formula & symmetry & system & method & remark & result & expt. \\
\hline
ordered CsCd₀.₅Zn₀.₅F₃ & Fm-3m, No. 225 & - & HSE06+BSE & - & exciton binding energy (lowest direct state) 0.825 eV; refractive index at 589 nm including excitonic effects 1.661 & - \\
MnAlSn & Pnma & +1.6% biaxial strain in the (001) plane & PET-OMat-S (machine-learned potential) & - & lowest optical-branch frequency at the BZ center (negative for an imaginary mode) 84.18 cm^-1 & - \\
In7 N1 P6 & R3m, No. 160 & - & DFT-r2SCAN & without LO-TO splitting & maximum zone-center phonon frequency (no LO-TO splitting) 507 cm^-1 & - \\
Ag1 Hf2 Zr1 & P4/mmm, No. 123 & - & DFT-PBEsol & - & bulk modulus B 117 GPa & - \\
ordered IrAsTe₀.₇₅Se₀.₂₅ & R3, No. 146 & - & vdW-DF2 & - & volume 22 Å³/atom & - \\
Ag2 As1 Bi1 O6 & C2, No. 5 & +2.4% [100] uniaxial strain, lateral dimensions fixed & DFT-r2SCAN & without LO-TO splitting & maximum zone-center phonon frequency (no LO-TO splitting) 631 cm^-1 & - \\
Au1 Ba1 Sb1 Sr1 & F-43m, No. 216 & - & DFT-PBEsol & - & average electron effective mass 0.14 m_0 & - \\
In4Te3N & Pm-3m & - & WC & - & computed band-gap energy 0.0 eV & - \\
ordered Zn₀.₅Hg₀.₅GeO₃ & R3, No. 146 & - & DFT-r2SCAN & - & volume 10 Å³/atom & - \\
η-AuSn4 & Ccce & -1.5% uniaxial strain along [100] & DFT-PBEsol & - & average DOS within approximately ±0.2 eV of the Fermi level 0.428 states/eV per atom; uniaxial stress (tension positive) -1.000 GPa & - \\
O3 Pd1 Sr1 & C2/m, No. 12 & - & DFT-r2SCAN & - & computed band-gap energy 1.7 eV & - \\
ordered HgGeP₁.₅As₀.₅ & C2, No. 5 & - & PET-MAD-S 1.6 (machine-learned potential) & - & lowest optical-branch frequency at the BZ center (negative for an imaginary mode) 42.08 cm^-1 & - \\
wurtzite InP & P6₃mc, No. 186 & +1.5% [11-20]/[0001] shear strain & GFN1-xTB (tight binding) & - & strain energy per atom 0.380 meV per atom; shear stress τ 0.303 GPa & - \\
La1 Mn2 Os2 P4 Y1 & C222, No. 21 & - & DFT-r2SCAN & - & volume 16 Å³/atom & - \\
Lu1 P2 Ti2 Zr1 & I4mm, No. 107 & - & DFT-HSE06 & - & formation enthalpy -1.2 eV/atom & - \\
Fr1 Lu1 Te2 & P6₃/mmc, No. 194 & - & r2SCAN+D3(BJ) & - & εs 12 & - \\
ordered P₂Se₀.₅S₀.₅ & P-1, No. 2 & - & vdW-DF3-opt2 & doubtful: the gap is so narrow that the bands may be inverted & average electron effective mass 0.32 m_0 & - \\
Al3 Rh1 & Pm-3n, No. 223 & - & DFT-r2SCAN & - & dimensionless electron–phonon coupling λel-ph 0.138; mean free path of electrons at 300 K 20.20 nm & - \\
Cs1 O3 Rb1 Sn2 & R-3m, No. 166 & -2.4% isotropic strain within the (10-10) plane & r2SCAN+D3(BJ) & - & strain energy per atom 5.753 meV per atom; mean in-plane stress (negative in compression) -1.643 GPa & - \\
Mg1 Se4 Si1 Tl2 & I-42m, No. 121 & -1% isotropic strain within the (001) plane & CAM-B3LYP & - & computed band-gap energy 3.5 eV & - \\
As1 Ta3 & Pm-3n, No. 223 & - & BEEF-vdW & - & volume 17 Å³/atom & As1 Ta3 (C2/c): volume 17.00 Å³/atom (diffraction) \\
As1 S1 Sc2 & P6₃/mmc, No. 194 & - & DFT-r2SCAN & - & electrical resistivity at 300 K 24 μΩ cm & - \\
NaK2I3 & I4/mmm & - & DFT (LDA) & - & formation enthalpy -1.9 eV/atom & - \\
Cl1 F2 Li1 & C2/m, No. 12 & - & DFT-PBEsol & - & volume 13 Å³/atom & - \\